We ran HSE06 on MoHf₅ [Cmmm] (on the lattice of Ta5Mo) and found that its computed band gap is 0.00 eV.
We ran PET-OMAD-S (machine-learned potential) on Hg2SeTe [P3m1] (+2.25% uniaxial strain along [1-100]) and found that its volume is 31.9 Å³ per atom.
We ran PET-OMat-S (machine-learned potential) on Y2GaC [R-3m] and found that its bulk modulus is 65 GPa.
Experimentally, unstrained GeO2 (P42/mnm) has an electronic permittivity of 4.1 (in the basal plane). Experimentally, unstrained GeO2 (tetragonal, rutile, P42/mnm) has a refractive index of 2.05. We ran r2SCAN on rutile GeO2 [P42/mnm] (+3% shear strain between [001] and [110]) and found that its lowest optical phonon at the zone centre (negative if imaginary) is 166.5 cm⁻¹, its mean electronic relative permittivity is 4.012 and its long-wavelength refractive index (mean over directions) is 2.003.
We ran OFR2 on Y₂La₃Mg [P4/mmm] (-0.75% uniaxial strain along [110]) and found that its density of states within about 0.2 eV of the Fermi level is 1.474 states/eV per atom, its energy relative to the unstrained cell is 0.172 meV/atom and its uniaxial stress, positive in tension is -0.184 GPa.
As measured, AlAgS2 (I-42d) has a volume of 20.80 Å³/atom (diffraction). When chalcopyrite AlAgS₂ is calculated with SevenNet-l3i5 (machine-learned potential), the volume is 21.7 Å³ per atom.
When B₂SiGe₃P₂ [C2] is calculated with PBEsol, the electron effective mass is 0.31 electron masses.
When Al₃As₂Sb [Pmn2₁] is calculated with PBEsol, the formation energy is -0.31 eV per atom.
We ran WC on KIF₂ [P6₃/mmc] (-3% biaxial strain in the (10-10) plane) and found that its volume is 24.9 Å³ per atom.
We ran PBEsol on Ca₃N₂ [P6₃/mmc] and found that its lowest optical phonon at the zone centre (negative if imaginary) is 84.51 cm⁻¹, its mean electronic relative permittivity is 5.898 and its long-wavelength refractive index (mean over directions) is 2.429.
We ran HSE06 on Heusler AlCo₂Ta (-2.25% uniaxial strain along [110]) and found that its computed band gap is 0.00 eV.
We ran LDA on Cd₂NF [I4₁/amd] and found that its formation energy is -0.63 eV per atom.